Nd3CoB4 (neodymium cobalt boride) (Immm, no. 71); PBE; V/N: 17 Å3/atom
Li3PS4 (I-42m, no. 121), under biaxial strain of +1.5% in the (110) plane; PBE; V/N: 20 Å3/atom
Bi2Al4O9 (bismuth aluminum oxide) (Pbam, no. 55), under biaxial strain of -2% in the (001) plane; PBEsol; V/N: 12 Å3/atom; vs experiment: unstrained Bi2Al4O9 (Pbam): volume 11.91 Å³/atom (300 K, diffraction)
Sr2ZrSnO6 (strontium zirconium tin oxide) (I4/m, no. 87), under biaxial strain of +1% in the (110) plane; PBE; V/N: 14 Å3/atom
CrSi2 (P6422), -1.5% biaxial strain in the (0001) plane; r2SCAN; V/N: 11 Å3/atom; vs experiment: unstrained CrSi2 (P6422): volume 12.02 Å³/atom (diffraction)
CdSe (cadmium selenide) (Fm-3m, no. 225); PBEsol; V/N: 22 Å3/atom; vs experiment: CdSe (P63mc): volume 28.05 Å³/atom (diffraction)
InSe (indium selenide) (P63/mmc, no. 194); PBEsol; V/N: 24 Å3/atom
NbW2Mo intermetallic (P2/m, no. 10), under biaxial strain of +1% in the (001) plane; PBE; V/N: 17 Å3/atom
Ru2AlO4 (ruthenium aluminum oxide) (Fd-3m, no. 227); PET-OMat-S (machine-learned potential); V/N: 11 Å3/atom
Ni3AgCu2Sn2 intermetallic (Pmm2, no. 25); PET-OMat-S (machine-learned potential); V/N: 14 Å3/atom
Zn2MgS2Se (P3m1, no. 156), under biaxial strain of +3% in the (0001) plane; LAK; V/N: 23 Å3/atom
BiAl2PO8 (P222, no. 16); PBE+D3(BJ); V/N: 15 Å3/atom
MnNiP (P-62m); MACE-MPA-0 (machine-learned potential); V/N: 11 Å3/atom
ordered RbCl0.6Br0.4 (Immm, no. 71), under biaxial strain of +1% in the (001) plane; optB88-vdW; V/N: 38 Å3/atom
tau-AlMn (P4/mmm); PET-OMat-S (machine-learned potential); V/N: 13 Å3/atom
CdZn3O4 (Cm), -1% uniaxial strain along [100]; PBE+D3(BJ); V/N: 13 Å3/atom
cubic PbZrO3 (Pm-3m), started as Pmmm; PBEsol; V/N: 14 Å3/atom; vs experiment: PbZrO3 (Pbam): volume 14.27 Å³/atom (100 K, diffraction)
In2CO (R-3m), -2.4% uniaxial strain along [0001]; PBE; V/N: 14 Å3/atom
AgInCuSn intermetallic (Pm, no. 6); PET-OMat-S (machine-learned potential); V/N: 21 Å3/atom
ordered GaP0.4As0.6 (I-4m2, no. 119); PET-OMAD-S+D3(BJ) (machine-learned potential); V/N: 21 Å3/atom
ordered Mg0.5Zn0.5O (C2/m, no. 12); PBEsol; V/N: 10 Å3/atom
Zr2Si3C3Sn2 (P3m1, no. 156); PBEsol; V/N: 16 Å3/atom
K2PO3F (Pnma, no. 62), uniaxial strain ε = -1.2% along [100]; r2SCAN; V/N: 16 Å3/atom; vs experiment: unstrained K2PO3F (Pnma): volume 16.29 Å³/atom (diffraction)
pyrochlore Nb2Cd2O7; PET-OMat-S+D3(BJ) (machine-learned potential); V/N: 13 Å3/atom; vs experiment: volume 12.67 Å³/atom (diffraction)